GGA-PBEsol predicts that NiAu2CuSn2 (Immm, no. 71) (at 8 GPa) has a volume of 16 Å³ per atom. PET-MAD-S 1.6 (machine-learned potential) predicts that LuSc2InN (P4/mmm, no. 123) has a volume of 19 Å³ per atom. LDA predicts that K2NaIrH6 (Fm-3m, no. 225) has a volume of 12 Å³ per atom. LDA predicts that ordered AlP0.25As0.25Sb0.5 (P-4m2, no. 115) has a volume of 25 Å³ per atom. r2SCAN+D4 predicts that iodine(III) chloride (P-1, no. 2) (at 2 GPa) has a volume of 27 Å³ per atom. Experimentally, ICl3 (P-1) at ambient pressure has a volume of 30.47 Å³/atom (diffraction). PET-OMat-S (machine-learned potential) predicts that MgPbSnS3 (P3m1, no. 156) has a volume of 23 Å³ per atom. GGA-PBEsol predicts that CaMg2Al2 (I4/mmm, no. 139) has a volume of 24 Å³ per atom. PET-OMat-S (machine-learned potential) gives CaMgIn (P4/nmm) (at 2 GPa) a volume of 27 Å³ per atom.